Simulation summary

- SrCa2Te3(001) surface [Immm, no. 71], 6.8 Å thick layer: DFT (PBEsol) VBM depth below vacuum 4.03 eV
- YCuSTe(010) surface [P2_1/c, no. 14], 11.0 Å thick layer: vdW-DF VBM depth below vacuum 5.09 eV
- CaMgS2 [Cmcm], (001) surface, 13.7 Å film: rev-vdW-DF2 VBM depth below vacuum 5.38 eV
- WMoS3Se [C2/m, no. 12], 2D sheet, 2 ML: vdW-DF-cx VBM depth below vacuum 5.70 eV
- MgZn3S4(010) surface [Cm, no. 8], 9.6 Å thick layer: r2SCAN+D3(BJ) VBM depth below vacuum 6.44 eV
- Sr2AlGeP(010) surface [P2_1/m, no. 11], 8.5 Å thick layer: DFT (PBEsol) VBM depth below vacuum 2.95 eV
- SnS [P4/nmm], (100) surface, 10.4 Å film: r2SCAN meta-GGA VBM depth below vacuum 5.01 eV [measured: SnS (Pnma): ionisation energy = 4.71 eV (single crystal, (100) face, XPS valence band edge and secondary electron cutoff)]
- YbBr2 [Pnnm], (001) surface, 10.6 Å film: r2SCAN+D4 (remark: 4f levels left out) VBM depth below vacuum 6.76 eV